DFT results

- rhombohedral MgNiO2 (R-3m), -1.2% biaxial strain in the (0001) plane: rigid-ion Morse (force field) V/N 9.2 Å³ per atom
- trigonal ordered Ga0.5Al0.5As0.5Sb0.5 (P3m1): PBEsol V/N 25.8 Å³ per atom
- trigonal PbSiGe2 (P3m1): PBEsol V/N 25.9 Å³ per atom
- Li2TaNbSe6 (R-3): SevenNet-l3i5 (machine-learned potential) V/N 21.9 Å³ per atom
- MgGaAlSe4 (I-4): r2SCAN V/N 25.6 Å³ per atom
- rock-salt ScN, +0.5% uniaxial strain along [001]: PET-MAD-S 1.6 (machine-learned potential) V/N 11.3 Å³ per atom; vs experimental value: unstrained ScN (Fm-3m): volume 10.94 Å³/atom (diffraction)
- rhombohedral LuFeCrO4 (R3m), +2.4% uniaxial strain along [0001]: CHGNet 0.3.0 (machine-learned potential) V/N 12.8 Å³ per atom
- NaLiI6O16 (P-4), at 2.5 GPa: PET-OMat-S (machine-learned potential) V/N 14.8 Å³ per atom
- bcc In: LDA V/N 24.7 Å³ per atom; vs experimental value: In (I4/mmm): volume 26.02 Å³/atom (diffraction)
- rhombohedral ordered Bi2S1.5Te1.5 (R3m): r2SCAN+rVV10 V/N 30.3 Å³ per atom
- triclinic Gd2NBr3 (P-1): PBE+U V/N 29.1 Å³ per atom; vs experimental value: volume 26.43 Å³/atom (diffraction)
- paraelectric LiNbO3, +1.5% biaxial strain in the (0001) plane: WC V/N 10.9 Å³ per atom; vs experimental value: unstrained LiNbO3 (R-3c): volume 10.29 Å³/atom (diffraction)
- orthorhombic ordered TiSi0.5Ge0.5 (Pmmm), -1.5% biaxial strain in the (001) plane: LDA V/N 14.4 Å³ per atom
- monoclinic ordered Sc0.25Ga0.25Al0.5N (Pm): BLYP V/N 12.3 Å³ per atom
- trigonal ordered AlP0.25As0.375Sb0.375 (P3m1): PBE V/N 25.2 Å³ per atom
- cubic Sr2HgOsO6 (Fm-3m): MACE-MPA-0 (machine-learned potential) V/N 14.9 Å³ per atom